Simulation summary

## monoclinic molybdenum tetrabromide (C2/m, no. 12)
r²SCAN+rVV10 results
maximum atom-resolved spin moment: 0.826 μB

## monoclinic copper(II) chloride (P21/c, no. 14)
PBEsol+SOC results
maximum atom-resolved spin moment: 0.492 μB
maximum on-site orbital magnetic moment (absolute value): 0.057 μB
experiment: CuCl2 (C2/m): ordered moment = 0.5 μB (for Cu, at 2 K, by neutron diffraction, on a powder)

## rhombohedral Ba2LaO6Ru (R-3, no. 148), under uniaxial strain of +1.6% in the [1-100] direction
WC results
maximum atom-resolved spin moment: 1.965 μB
experiment: unstrained Ba2LaO6Ru (P-1): ordered moment = 1.96 μB (powder, for Ru, neutron diffraction)

## HfVO4 (C2/m), +2.4% biaxial strain in the (001) plane
optB88-vdW results
maximum atom-resolved spin moment: 0.956 μB

## rhombohedral CuF6Mo (R-3, no. 148)
HSE06 results
remark: doubtful
maximum atom-resolved spin moment: 1.640 μB

## VSnTeS2Se (Cm), on the lattice of NbSnTeS2Se
HSE03 results
maximum atom-resolved spin moment: 1.570 μB

## rhombohedral CaO4Pu (R-3m, no. 166)
r2SCAN results
maximum atom-resolved spin moment: 2.638 μB

## La3TiAl2O9 (P-3m1)
HSE06 results
maximum atom-resolved spin moment: 0.819 μB